HSE06 predicts that Ba2Ti3O8 [Cmmm] has a calculated minimum vertical gap between the valence and conduction bands of 3.18 eV and a calculated band-gap energy (incl. SOC) of 2.93 eV.

r²SCAN+rVV10, against HSE06's band edges gives H_i in AgWS2I [P2/c] a donor level below the CBM of 1.08 eV, an acceptor ionization energy ΔEA from the valence band edge of 0.64 eV, an ionization energy of the deepest defect level, measured from the nearer band edge of 0.64 eV and a formation energy of interstitial H⁺ with the Fermi level at the valence band maximum of 1.44 eV.

r²SCAN+rVV10 predicts that InAs5O9 [P-3] has a density of 3.98 g/cm3, an energy relative to competing phases of 116 meV/atom and a cohesive energy of 4.19 eV per atom.

r²SCAN predicts that Hg13Se2 [C2/m] has a volume per atom of 27.1 Å³/atom.

r²SCAN+rVV10 gives K8FeSb7S16 [P-1] a bulk elastic modulus of 20 GPa.

r²SCAN predicts that W5Ni2Rh3Ir6 [Pm] has an elastic shear modulus of 157 GPa and a Young's modulus of 407 GPa.

r²SCAN gives Lu2Hf2N [P-3m1] an elastic shear modulus of 61 GPa and a Young's modulus of 150 GPa.

r²SCAN+U predicts that Cs2CoTe3O12 [R-3m] has a magnetic moment per atom of 0.00 μ_B/atom.

r²SCAN predicts that Cu7InAl6O14 [R-3] has an elastic shear modulus of 78 GPa and a Young's modulus of 204 GPa.

r²SCAN gives TlGa3As4 [I-42m] a volume per atom of 24.5 Å³/atom.

r²SCAN gives Y7InN7 [I4/mmm] a density of 5.86 g/cm3, an energy relative to competing phases of 39 meV/atom, a cohesive energy of 6.11 eV per atom and a DOS at EF of 0.07 per eV per atom.

r²SCAN+rVV10 predicts that a (010)-oriented surface of AlRh2S4 [C2/m] has a γ_surf of 0.88 J/m².

r²SCAN gives a (001)-oriented surface of CsThIr4Ge4 [P4/mmm] an electron work function of 0.94 eV.

r²SCAN+rVV10 gives AgHgCdTe3 [C2/m] a volume per atom of 32.0 Å³/atom.

r²SCAN gives Pt5Te4 [I4/m] a magnetic moment per atom of 0.00 μ_B/atom.

r²SCAN gives Sc5C2O3 [C2/m] a bulk elastic modulus of 180 GPa.

r²SCAN+U predicts that BaFe(SO4)2 [P-1] has a bulk elastic modulus of 42 GPa.

r²SCAN predicts that a (0001)-oriented surface of Ac2Pd6Si [R-3m] has an electron work function of 3.92 eV.

r²SCAN predicts that NaBiO3 [R-3c] has a volume per atom of 14.6 Å³/atom. When NaBiO3 (R-3) is measured, the volume is 14.31 Å³/atom (diffraction).

r²SCAN, with faces that a learned potential relaxed and DFT didn't gives HfGeBi [P4/nmm] an E_form of a 5 nm particle from MLFF-relaxed slabs not re-relaxed in DFT of -0.121 eV per atom.

r²SCAN+rVV10 gives Mg8Hg3MoTe12 [P1] a volume per atom of 33.6 Å³/atom.

r²SCAN gives SrCaAlSbO6 [Pc] a volume per atom of 11.4 Å³/atom.

r²SCAN+rVV10 predicts that NH4RbAg2Cd2I8 [P222] has a magnetic moment per atom of 0.00 μ_B/atom.

r²SCAN predicts that a (101)-oriented surface of Li4SrO [Pmmm] has a γ_surf of 0.40 J/m².